Simulation summary

Ba2CdTeO6 (space group R-3); HSE06 hybrid DFT; calculated band gap: 2.92 eV [expt.: Ba2CdTeO6 (I4/m): band gap = 3.3 eV (powder, diffuse reflectance)]
KSr2O6I (space group R-3), +1.5% biaxial strain in the (11-20) plane; DFT-LDA (remark: doubtful: the cells may differ in a second way, such as a distortion that only some of them made, so their differences needn't come from the stated change); calculated band gap: 1.93 eV